{"formula": "Sc5In2N7", "sg": "C2/m", "case": "-2.25% biaxial strain in the (001) plane, other dimensions held", "xc": "r2SCAN", "CBM effective mass [mₑ]": 0.41}
{"formula": "trigonal Hg4Zn4S3Te5", "sg": "P3m1", "xc": "Stillinger-Weber (force field)", "remark": "without LO-TO splitting", "top zone-centre optical mode [cm^-1]": 433}
{"formula": "tetragonal Li2ZnSnSe4", "sg": "I-4", "case": "+2% (001) biaxial strain, out-of-plane dimension fixed", "xc": "PBE", "CBM effective mass [mₑ]": 0.26}
{"formula": "orthorhombic CsTiOSe", "sg": "Pmm2", "xc": "PW91+U", "largest local magnetic moment (spin contribution) [μB]": 0.846}
{"formula": "tetragonal Mn3Cu3ZnAl5", "sg": "P4mm", "xc": "PBEsol", "a-axis length [Å]": 2.775, "length of lattice vector c [Å]": 19.80, "mass per unit volume [g/cc]": 6.053, "mean nearest-neighbor separation [Å]": 2.555}
{"formula": "K2NiF4-type Ba2SnO4", "case": "-1.2% (001) biaxial strain", "xc": "PBE", "ε⊥ (normal to the (001) plane) [%]": 0.879}
{"formula": "tetragonal Tl2Ba2CuO6", "sg": "I4/mmm", "xc": "PBE", "remark": "doubtful", "density of states N(E) averaged over approximately EF ± 0.4 eV [states/eV per atom]": 0.122, "near-EF spin polarization [%]": -7.22}
{"formula": "tetragonal Ba4Zr3MnO12", "sg": "P4/mmm", "xc": "r2SCAN", "net magnetization [μB/atom]": 0.17}
{"formula": "tetragonal CsFeBr4", "sg": "P4/mmm", "xc": "r2SCAN", "remark": "doubtful", "direction-averaged hole mass mh (harmonic mean) [mₑ]": 1.095}
{"formula": "cubic Cs2RbBiF6", "sg": "Fm-3m", "case": "+1.6% (001) biaxial strain", "xc": "PBE0@PBE", "calculated band gap [eV]": 6.86}
{"formula": "SnPb3CGe3", "sg": "Cm", "xc": "PBE", "V/N [Å³/atom]": 28.3}
{"formula": "tetragonal TlGaSe2", "sg": "I4/mcm", "xc": "PBEsol", "elastic tensor component C33 [GPa]": 91.96, "elastic tensor component C44 [GPa]": 14.85, "isotropic Poisson ratio (VRH)": 0.287, "speed of sound (longitudinal, polycrystalline) [km s⁻¹]": 2.778, "polycrystalline shear wave velocity [km s⁻¹]": 1.518, "Debye temperature ΘD from the average sound velocity [K]": 171.7}
{"formula": "monoclinic TaMo2Cu2Al6", "sg": "Cm", "case": "-0.8% (001) biaxial strain", "xc": "PBE", "a-axis length [Å]": 9.335, "unit-cell parameter b [Å]": 3.676, "length of lattice vector c [Å]": 9.805, "mass per unit volume [g/cc]": 6.699, "mean nearest-neighbor separation [Å]": 2.625, "minimum first-shell distance around Mo [Å]": 2.621}
{"formula": "PtNi3GeSi3", "sg": "Pm", "case": "+1.5% biaxial strain in the (001) plane", "xc": "PBEsol", "a-axis length [Å]": 5.313, "unit-cell parameter b [Å]": 3.504, "length of lattice vector c [Å]": 5.638, "mass per unit volume [g/cc]": 8.356, "mean nearest-neighbor separation [Å]": 2.311, "minimum first-shell distance around Pt [Å]": 2.375}
{"formula": "tetragonal BaCo2As2", "sg": "I4/mmm", "case": "+4.5% (001) biaxial strain, out-of-plane dimension fixed", "xc": "PBE", "net magnetization [μB/atom]": 0.22}
{"formula": "PtS2", "sg": "P-3m1", "experiment": "volume 18.26 Å³/atom (diffraction)", "xc": "PBE+D3(BJ)", "V/N [Å³/atom]": 17.2}
{"formula": "orthorhombic Ru2CuNi", "sg": "Pmmm", "case": "-1.5% (001) biaxial strain", "xc": "PBEsol", "V/N [Å³/atom]": 12.1}
{"formula": "tetragonal Ca3Hf3Al2C2", "sg": "P-4m2", "xc": "PBE", "a-axis length [Å]": 4.657, "length of lattice vector c [Å]": 9.477, "mass per unit volume [g/cc]": 5.927, "mean nearest-neighbor separation [Å]": 2.494, "minimum first-shell distance around C [Å]": 2.177, "maximum first-shell C–neighbour separation r_max [Å]": 2.561}
{"formula": "HfZrS4", "sg": "P-3m1", "case": "+1.5% biaxial strain in the (0001) plane", "xc": "PBE+D3(BJ)", "V/N [Å³/atom]": 22.2}
{"formula": "orthorhombic In3Al2As2Sb3", "sg": "Imm2", "case": "-0.75% (001) biaxial strain", "xc": "PBE", "V/N [Å³/atom]": 30.7}
{"formula": "NiBrI", "case": "2D slab", "xc": "PBE+U", "remark": "doubtful", "ionization energy [eV]": 5.83}
{"formula": "orthorhombic VAsF", "sg": "Cmmm", "xc": "r2SCAN", "density of states N(E) averaged over approximately EF ± 0.4 eV [states/eV per atom]": 0.348, "near-EF spin polarization [%]": 16.03, "largest local magnetic moment (spin contribution) [μB]": 1.863}
{"formula": "Pb2SSe", "sg": "P4/nmm", "xc": "PBEsol", "remark": "doubtful: it includes the strain energy of another functional's geometry", "formation energy from the elements [eV atom⁻¹]": -0.53}
{"formula": "monoclinic Mn2IrPd", "sg": "C2/m", "xc": "PBE", "net magnetization [μB/atom]": 0.00}
{"formula": "SnW2S3Se3", "case": "2D slab", "xc": "rVV10", "remark": "doubtful", "work function φ [eV]": 5.66}
{"formula": "hexagonal MgSiN2", "sg": "P-6m2", "xc": "PBEsol", "V/N [Å³/atom]": 13.0}
{"formula": "monoclinic Ga4PAs2Sb", "sg": "Pm", "case": "at the lattice parameters of In4PAs2Sb", "xc": "PBE", "mean nearest-neighbor separation [Å]": 2.646, "average distance from the Ga site to its 4 nearest neighbors [Å]": 2.706}
{"formula": "cubic La2FeTiS6", "sg": "Fm-3m", "xc": "LDA", "remark": "doubtful", "density of states N(E) averaged over approximately EF ± 0.2 eV [states/eV per atom]": 0.235}
{"formula": "orthorhombic GdIr2Si", "sg": "Pnma", "xc": "PBE+U", "largest local magnetic moment (spin contribution) [μB]": 6.890}
{"formula": "rutile WO2", "sg": "P4_2/mnm", "experiment": "WO2 (P21/c): volume 11.09 Å³/atom (diffraction)", "xc": "r2SCAN", "V/N [Å³/atom]": 11.0}
{"formula": "chalcopyrite AgGaTe2", "experiment": "volume 29.51 Å³/atom (diffraction)", "xc": "PBEsol", "V/N [Å³/atom]": 29.8}
{"formula": "rhombohedral Au4InBi", "sg": "R3", "case": "ε_[0001] = -1.5%, uniaxial", "xc": "PET-MAD-S 1.6 (machine-learned potential)", "remark": "without LO-TO splitting", "top zone-centre optical mode [cm^-1]": 169}